Pt-Fe compound Pt<sub>3</sub>Fe in P4/mmm, -0.8% [100] uniaxial strain
functional: DFT-LDA
unit cell dimension c: 3.818 angstrom
mass per unit volume: 19.00 g/cm3
average nearest-neighbor distance: 2.697 angstrom
shortest center-to-vertex distance in the Fe coordination polyhedron: 2.697 angstrom
longest Fe–neighbour distance in the first coordination sphere: 2.712 angstrom
average strain perpendicular to the loading direction: 0.289 %
measured: unstrained Pt3Fe (isoferroplatinum, Pm-3m): density = 18.42 g/cm³ (calculated from X-ray cell)

Cu<sub>2</sub>H<sub>2</sub>OS in Pm, -0.8% [010] uniaxial strain
functional: GGA-PBE
remark: doubtful
unit cell dimension c: 4.443 angstrom

titanium cobalt antimonide (Ti<sub>5</sub>CoSb<sub>2</sub>) in I4/mcm, (100) biaxial strain, ε = -3%
functional: GGA-PBE
unit cell dimension c: 4.915 angstrom
mass per unit volume: 6.691 g/cm3
average nearest-neighbor distance: 2.569 angstrom
shortest center-to-vertex distance in the Co coordination polyhedron: 2.457 angstrom
longest Co–neighbour distance in the first coordination sphere: 2.559 angstrom
out-of-plane strain ε<sub>⊥</sub> for the (100) orientation: 2.657 %

copper tin oxide (CuSnO<sub>2</sub>) in P4mm, +3% [001] uniaxial strain
functional: PBE+D3(BJ)
remark: doubtful
unit cell dimension c: 4.181 angstrom

ordered Hg<sub>0.5</sub>Zn<sub>0.5</sub>S in R3m, (11-20) biaxial strain, ε = -0.8%
functional: GGA-PBEsol
unit cell dimension c: 19.50 angstrom
mass per unit volume: 6.220 g/cm3
average nearest-neighbor distance: 2.368 angstrom
shortest center-to-vertex distance in the Zn coordination polyhedron: 2.299 angstrom
longest Zn–neighbour distance in the first coordination sphere: 2.382 angstrom
out-of-plane strain ε<sub>⊥</sub> for the (11-20) orientation: 0.809 %

ZnCd<sub>2</sub>SeTe<sub>2</sub> in P3m1, (10-10) biaxial strain, ε = +0.8%
functional: GGA-PBEsol
unit cell dimension c: 21.81 angstrom
mass per unit volume: 5.702 g/cm3
average nearest-neighbor distance: 2.650 angstrom
shortest center-to-vertex distance in the Cd coordination polyhedron: 2.639 angstrom
longest Cd–neighbour distance in the first coordination sphere: 2.820 angstrom
out-of-plane strain ε<sub>⊥</sub> for the (10-10) orientation: -0.813 %

AlAuNCl in R3m
functional: PBE+D3(BJ)
remark: doubtful
unit cell dimension c: 18.51 angstrom
mean distance between the gold site and the 3 closest atoms: 2.194 angstrom

SnHfO3 in R-3, +3% biaxial strain in the (0001) plane
functional: r2SCAN+rVV10
remark: doubtful: two programs disagree under rev-vdW-DF2
unit cell dimension c: 19.61 angstrom

zirconium(IV) silicate in I4<sub>1</sub>/amd, (100) biaxial strain, ε = +3%
functional: GGA-PBE
unit cell dimension c: 6.206 angstrom
mass per unit volume: 4.339 g/cm3
average nearest-neighbor distance: 1.736 angstrom
shortest center-to-vertex distance in the Si coordination polyhedron: 1.656 angstrom
longest Si–neighbour distance in the first coordination sphere: 1.662 angstrom
out-of-plane strain ε<sub>⊥</sub> for the (100) orientation: -1.584 %
measured: unstrained ZrSiO4 (zircon, I41/amd): a = 6.61, c = 6 Å, density = 4.65 g/cm³ (high-type zircon)

ErNi2Si2 in I4/mmm, +3% biaxial strain in the (100) plane
functional: GGA-PBEsol
unit cell dimension c: 9.809 angstrom
mass per unit volume: 7.575 g/cm3
average nearest-neighbor distance: 2.422 angstrom
shortest center-to-vertex distance in the Ni coordination polyhedron: 2.271 angstrom
longest Ni–neighbour distance in the first coordination sphere: 2.326 angstrom
out-of-plane strain ε<sub>⊥</sub> for the (100) orientation: -2.745 %
measured: unstrained ErNi2Si2 (I4/mmm): a = 3.943, c = 9.543 Å (295 K, diffraction)

Al2TeSe in R3m
functional: PBE+D3(BJ)
remark: doubtful
unit cell dimension c: 24.97 angstrom

strontium hafnium ruthenium oxide Sr2HfRuO6 in #87, +2% biaxial strain in the (100) plane
functional: GGA-PBEsol
unit cell dimension c: 8.201 angstrom
mass per unit volume: 7.055 g/cm3
average nearest-neighbor distance: 2.123 angstrom
shortest center-to-vertex distance in the Hf coordination polyhedron: 2.047 angstrom
longest Hf–neighbour distance in the first coordination sphere: 2.083 angstrom
out-of-plane strain ε<sub>⊥</sub> for the (100) orientation: -1.683 %

barium strontium silicide (Ba<sub>2</sub>SrSi<sub>6</sub>) in P-3m1, (10-10) biaxial strain, ε = -1.5%
functional: GGA-PBEsol
unit cell dimension c: 15.21 angstrom
mass per unit volume: 4.159 g/cm3
average nearest-neighbor distance: 2.664 angstrom
shortest center-to-vertex distance in the Sr coordination polyhedron: 3.123 angstrom
longest Sr–neighbour distance in the first coordination sphere: 3.137 angstrom
out-of-plane strain ε<sub>⊥</sub> for the (10-10) orientation: 1.047 %

copper oxide (Cu<sub>3</sub>O<sub>4</sub>) in I4<sub>1</sub>/amd
functional: GGA-PBEsol
remark: doubtful
unit cell dimension c: 9.264 angstrom

ordered In<sub>1.5</sub>Al<sub>0.5</sub>O<sub>3</sub> in R3, (10-10) biaxial strain, ε = +2%
functional: DFT-LDA
unit cell dimension c: 14.21 angstrom
mass per unit volume: 6.732 g/cm3
average nearest-neighbor distance: 1.990 angstrom
shortest center-to-vertex distance in the O coordination polyhedron: 1.904 angstrom
longest O–neighbour distance in the first coordination sphere: 2.306 angstrom
out-of-plane strain ε<sub>⊥</sub> for the (10-10) orientation: -1.644 %

Nb<sub>2</sub>CN in P4/mmm, +1.5% [100] uniaxial strain
functional: r2SCAN meta-GGA
unit cell dimension c: 4.439 angstrom
mass per unit volume: 7.953 g/cm3
average nearest-neighbor distance: 2.219 angstrom
shortest center-to-vertex distance in the N coordination polyhedron: 2.219 angstrom
longest N–neighbour distance in the first coordination sphere: 2.232 angstrom
average strain perpendicular to the loading direction: -0.394 %

barium magnesium phosphide (BaMg<sub>2</sub>P<sub>2</sub>) in P-3m1, (10-10) biaxial strain, ε = +1.2%
functional: GGA-PBE
unit cell dimension c: 7.711 angstrom
mass per unit volume: 3.186 g/cm3
average nearest-neighbor distance: 2.774 angstrom
shortest center-to-vertex distance in the P coordination polyhedron: 2.641 angstrom
longest P–neighbour distance in the first coordination sphere: 2.660 angstrom
out-of-plane strain ε<sub>⊥</sub> for the (10-10) orientation: -0.681 %
measured: unstrained BaMg2P2 (P-3m1): c = 7.58 Å (powder, Guinier X-ray diffraction)

NiAs-type chromium monoantimonide, (10-10) biaxial strain, ε = +1.2%
functional: GGA-PBEsol
unit cell dimension c: 5.798 angstrom
mass per unit volume: 7.372 g/cm3
average nearest-neighbor distance: 2.696 angstrom
shortest center-to-vertex distance in the Cr coordination polyhedron: 2.696 angstrom
longest Cr–neighbour distance in the first coordination sphere: 2.899 angstrom
out-of-plane strain ε<sub>⊥</sub> for the (10-10) orientation: -1.070 %
measured: unstrained CrSb (NiAs type, P63/mmc): a = 4.13, c = 5.45 Å; unstrained CrSb (hexagonal, P63/mmc): density = 7.11 g/cm³ (298 K)

HfZrSi2O8 in I-4m2, -1.2% uniaxial strain along [100]
functional: GGA-PBE
unit cell dimension c: 6.041 angstrom
mass per unit volume: 5.710 g/cm3
average nearest-neighbor distance: 1.717 angstrom
shortest center-to-vertex distance in the Zr coordination polyhedron: 2.117 angstrom
longest Zr–neighbour distance in the first coordination sphere: 2.300 angstrom
average strain perpendicular to the loading direction: 0.221 %

MoSiC<sub>2</sub> in R3m, (10-10) biaxial strain, ε = +2.4%
functional: GGA-PBE
unit cell dimension c: 17.17 angstrom
mass per unit volume: 5.076 g/cm3
average nearest-neighbor distance: 1.953 angstrom
shortest center-to-vertex distance in the C coordination polyhedron: 1.878 angstrom
longest C–neighbour distance in the first coordination sphere: 2.046 angstrom
out-of-plane strain ε<sub>⊥</sub> for the (10-10) orientation: -1.547 %

ZnLaSbS in P4/nmm, (100) biaxial strain, ε = -1.5%
functional: r2SCAN meta-GGA
unit cell dimension c: 9.416 angstrom
mass per unit volume: 5.878 g/cm3
average nearest-neighbor distance: 2.770 angstrom
shortest center-to-vertex distance in the S coordination polyhedron: 2.795 angstrom
longest S–neighbour distance in the first coordination sphere: 2.802 angstrom
out-of-plane strain ε<sub>⊥</sub> for the (100) orientation: 1.771 %

Ba2PCl in R-3m, +1.5% uniaxial strain along [1-100]
functional: DFT-LDA
unit cell dimension c: 21.64 angstrom
mass per unit volume: 4.325 g/cm3
average nearest-neighbor distance: 3.157 angstrom
shortest center-to-vertex distance in the P coordination polyhedron: 3.118 angstrom
longest P–neighbour distance in the first coordination sphere: 3.132 angstrom
average strain perpendicular to the loading direction: -0.522 %
measured: unstrained Ba2PCl (R-3m): a = 4.631, c = 22.71 Å (diffraction); unstrained Ba2PCl (anti-α-NaFeO2 type, R-3m): density = 4.01 g/cm³

barium silver arsenide (BaAgAs) in P6<sub>3</sub>/mmc, (10-10) biaxial strain, ε = -3%
functional: r2SCAN meta-GGA
unit cell dimension c: 8.732 angstrom
mass per unit volume: 6.657 g/cm3
average nearest-neighbor distance: 2.891 angstrom
shortest center-to-vertex distance in the Ba coordination polyhedron: 3.408 angstrom
longest Ba–neighbour distance in the first coordination sphere: 3.493 angstrom
out-of-plane strain ε<sub>⊥</sub> for the (10-10) orientation: 1.734 %
measured: unstrained BaAgAs (P63/mmc): c = 8.896 Å (X-ray diffraction)

niobium ruthenium oxide (NbRu<sub>3</sub>O<sub>8</sub>) in R-3, -1.2% [1-100] uniaxial strain
functional: GGA-PBE
unit cell dimension c: 8.572 angstrom
mass per unit volume: 7.279 g/cm3
average nearest-neighbor distance: 2.009 angstrom
shortest center-to-vertex distance in the Nb coordination polyhedron: 2.023 angstrom
longest Nb–neighbour distance in the first coordination sphere: 2.037 angstrom
average strain perpendicular to the loading direction: 0.383 %

Ti6AlSiC4 in P-6m2, -3% uniaxial strain along [11-20]
functional: GGA-PBE
unit cell dimension c: 18.29 angstrom
mass per unit volume: 4.429 g/cm3
average nearest-neighbor distance: 2.202 angstrom
shortest center-to-vertex distance in the C coordination polyhedron: 2.057 angstrom
longest C–neighbour distance in the first coordination sphere: 2.214 angstrom
average strain perpendicular to the loading direction: 0.607 %
measured: unstrained Ti3Si0.5Al0.5C2 (alloy, P63/mmc): density = 4.35 g/cm³ (polycrystal, 298 K)

ordered In<sub>0.75</sub>Al<sub>0.25</sub>N in R3m, (10-10) biaxial strain, ε = -2%
functional: GGA-PBEsol
unit cell dimension c: 33.09 angstrom
mass per unit volume: 6.385 g/cm3
average nearest-neighbor distance: 2.035 angstrom
shortest center-to-vertex distance in the N coordination polyhedron: 1.849 angstrom
longest N–neighbour distance in the first coordination sphere: 2.160 angstrom
out-of-plane strain ε<sub>⊥</sub> for the (10-10) orientation: 1.844 %

NaNbO3 in Pna21, +1.5% biaxial strain in the (001) plane
functional: DFT-LDA
remark: doubtful
unit cell dimension c: 7.666 angstrom
average nearest-neighbor distance: 1.969 angstrom
shortest center-to-vertex distance in the Nb coordination polyhedron: 1.866 angstrom
longest Nb–neighbour distance in the first coordination sphere: 2.079 angstrom
out-of-plane strain ε<sub>⊥</sub> for the (001) orientation: -1.257 %

TiSnPbSrO<sub>6</sub> in I-4, (100) biaxial strain, ε = +0.75%
functional: DFT-LDA
unit cell dimension c: 8.031 angstrom
mass per unit volume: 7.507 g/cm3
average nearest-neighbor distance: 2.080 angstrom
shortest center-to-vertex distance in the O coordination polyhedron: 1.941 angstrom
longest O–neighbour distance in the first coordination sphere: 2.056 angstrom
out-of-plane strain ε<sub>⊥</sub> for the (100) orientation: -0.636 %

carborundum in P3m1, (10-10) biaxial strain, ε = -1.2%
functional: GGA-PBEsol
unit cell dimension c: 12.44 angstrom
mass per unit volume: 3.287 g/cm3
average nearest-neighbor distance: 1.871 angstrom
shortest center-to-vertex distance in the C coordination polyhedron: 1.870 angstrom
longest C–neighbour distance in the first coordination sphere: 1.881 angstrom
out-of-plane strain ε<sub>⊥</sub> for the (10-10) orientation: 0.435 %
measured: unstrained SiC (α, P63mc): density = 3.17 g/cm³ (ceramic, sintered with B and Al additions, about 99% dense)

elemental gallium-I
functional: GGA-PBEsol
unit cell dimension c: 4.476 angstrom
measured: a = 4.511, b = 7.645, c = 4.517 Å (diffraction, on the paper's own axes)

ZrTa<sub>4</sub>CN<sub>4</sub> in R3m, at p = 7.5 GPa
functional: r2SCAN meta-GGA
remark: doubtful
unit cell dimension c: 38.38 angstrom

ordered Sn<sub>0.0625</sub>Ge<sub>0.0625</sub>Si<sub>0.875</sub> in P-42m, -3% [100] uniaxial strain
functional: GGA-PBEsol
unit cell dimension c: 11.13 angstrom
mass per unit volume: 2.930 g/cm3
average nearest-neighbor distance: 2.366 angstrom
shortest center-to-vertex distance in the Ge coordination polyhedron: 2.376 angstrom
longest Ge–neighbour distance in the first coordination sphere: 2.376 angstrom
average strain perpendicular to the loading direction: 0.918 %